{"formula": "YZr2Pt2AuSb4", "sg": "I-42d", "xc": "r2SCAN", "modulus of rigidity [GPa]": 47, "elastic modulus [GPa]": 124}
{"formula": "half-Heusler magnesium silver antimonide", "measured": "MgAgSb (I-4c2): Young's modulus 55 GPa (polycrystal, nanostructure, indentation)", "xc": "r2SCAN", "modulus of rigidity [GPa]": 21, "elastic modulus [GPa]": 57}
{"formula": "Li2Pd3", "sg": "P63/mmc", "xc": "r2SCAN", "modulus of rigidity [GPa]": 39, "elastic modulus [GPa]": 104}
{"formula": "Cu2AuTaTe4", "sg": "Pma2", "xc": "r2SCAN+rVV10", "modulus of rigidity [GPa]": 22, "elastic modulus [GPa]": 56}
{"formula": "α-caesium molybdate", "sg": "Pnma", "xc": "r2SCAN+U", "modulus of rigidity [GPa]": 7, "elastic modulus [GPa]": 20}
{"formula": "B8AsP", "sg": "R3m", "xc": "r2SCAN+rVV10", "modulus of rigidity [GPa]": 167, "elastic modulus [GPa]": 385}
{"formula": "CuBe2BSe4", "sg": "I-42m", "xc": "r2SCAN", "modulus of rigidity [GPa]": 56, "elastic modulus [GPa]": 139}
{"formula": "Li5B6C6", "sg": "P-31m", "xc": "r2SCAN", "modulus of rigidity [GPa]": 95, "elastic modulus [GPa]": 233}
{"formula": "MnSc2GeO6", "sg": "R3", "xc": "r2SCAN+U", "modulus of rigidity [GPa]": 88, "elastic modulus [GPa]": 229}
{"formula": "Cd6TeO6F6", "sg": "R-3", "xc": "r2SCAN", "modulus of rigidity [GPa]": 40.6, "elastic modulus [GPa]": 109}
{"formula": "ferrous titanate", "sg": "Cc", "xc": "r2SCAN+U", "modulus of rigidity [GPa]": 73, "elastic modulus [GPa]": 192}
{"formula": "VMoMn2Si2", "sg": "P-62m", "xc": "r2SCAN", "modulus of rigidity [GPa]": 108, "elastic modulus [GPa]": 265}
{"formula": "TlLa2Mo2O8(AsO4)", "sg": "C2/c", "xc": "r2SCAN", "modulus of rigidity [GPa]": 30, "elastic modulus [GPa]": 79}
{"formula": "Y3GeSe2", "sg": "Immm", "xc": "r2SCAN", "modulus of rigidity [GPa]": 51, "elastic modulus [GPa]": 126}
{"formula": "DyMg3Ni8", "sg": "R3m", "xc": "r2SCAN", "modulus of rigidity [GPa]": 63, "elastic modulus [GPa]": 164}
{"formula": "DyGa3", "sg": "R-3m", "xc": "r2SCAN", "modulus of rigidity [GPa]": 50, "elastic modulus [GPa]": 123}